When ordered ZrAuAl0.25Ga0.75 (P-43m) (uniaxial strain ε = +2% along [001]) is calculated with r2SCAN+SOC, the V/N is 21 Å^3/atom.

We ran PET-OMat-S (machine-learned potential) on Ta2Pd4Cu3 (C2/m) and found that its lowest Γ-point phonon frequency excluding acoustic modes (imaginary reported as negative) is 68.74 cm⁻¹.

When Al3GaSe6 (Cm) is calculated with DFT (PBEsol), the hole effective mass m_h* harmonically averaged over directions is 0.464 m0.

We ran DFT-LDA on Ba2AsTaO6 (Fm-3m) and found that its aggregate shear-wave velocity V_S is 3.298 km/s and its Debye characteristic temperature from elastic data is 457.2 K.

When CoNi3 (P-6m2) (+1.5% biaxial strain in the (0001) plane) is calculated with N12, the total magnetic moment per atom is 0.8 μB per atom. Experimentally, unstrained CoNi3 (alloy, Fm-3m) has a saturation moment per atom of 0.9625 μB (magnetic induction).

When CaCu2S2 (P-3m1) is calculated with AFQMC, the cohesive energy per atom is 4.084 eV atom⁻¹.

When W3Se2Te4 (P-6m2) is calculated with rSCAN, the calculated E_g^dir is 0.439 eV.

We ran DFT (PBEsol) on AgAl2S4 (P-42m) and found that its bulk modulus B is 44 GPa.